NbWS4 (P-6m2), +2% uniaxial strain along [11-20] by GFN1-xTB (tight binding) → calculated band gap 0.0 eV
HfTa2MoC4 (R3m) by MACE-MPA-0 (machine-learned potential) → elastic modulus C44 229.9 GPa, Poisson's ratio (Voigt–Reuss–Hill average) 0.257, v_L (polycrystal) 6.955 km s⁻¹, aggregate shear-wave velocity V_S 3.980 km s⁻¹, Debye temperature (elastic) 587.4 K
PdAg3 (I4/mmm), +1.5% uniaxial strain parallel to [001] by DFT-LDA → average volume per atom 16 A^3/atom
TiHf2TaO8 (P2) by DFT (PBE) → largest local magnetic moment (spin contribution) 0.509 μB
CsGeIBr2 (P4/mmm) by PET-OMAD-S (machine-learned potential) → average volume per atom 35 A^3/atom
ZrSnS3Se (P3m1), under 1.5 GPa by PBE+D3(BJ) → average volume per atom 22 A^3/atom
ordered InP0.5As0.5 (P3m1) by GFN1-xTB (tight binding) → average volume per atom 27 A^3/atom
ordered Zr0.5Ti0.5O2 (Cmmm) by DFT (PBEsol) → calculated band gap 2.1 eV; vs observed: Zr0.5Ti0.5O2 (alloy, Pbcn): band gap = 3.65 eV (diffuse reflectance at room temperature)
SnGe2STe2 (Cm) by DFT (PBE) → average electron effective mass 0.23 m₀
Mg3Al2N4 (C2/c), +3% (100) biaxial strain, out-of-plane dimension fixed by DFT (PBE) → total energy per atom referenced to zero strain 19.34 meV/atom, average in-plane normal stress (+ tensile, − compressive) 8.715 GPa
fluorite-type CoSi2 (Fm-3m), +1% uniaxial strain along [111] by DFT (PBEsol) → average volume per atom 13 A^3/atom; vs observed: unstrained CoSi2 (Fm-3m): volume = 12.87 Å³/atom (diffraction)
SbTaC2 (P63mc) by r2SCAN meta-GGA → enthalpy of formation 0.5 eV/atom
ZrTaC2 (R-3m), +1% uniaxial strain parallel to [0001] by MACE-MPA-0 (machine-learned potential) → total energy per atom referenced to zero strain 1.884 meV/atom, stress along the uniaxial loading direction (positive for tension) 5.006 GPa
ordered Sc0.5Al0.5N (R-3m), +2% uniaxial strain parallel to [11-20] by DFT (PBEsol) → lowest q = 0 optical phonon frequency ν_opt (minus sign if imaginary) 204.3 cm⁻¹
In3P2Sb (I-4m2) by MACE-MPA-0 (machine-learned potential) → average volume per atom 30 A^3/atom
AgCu3Ni2Sn2 (Pmm2) by LAK → calculated band gap 0.0 eV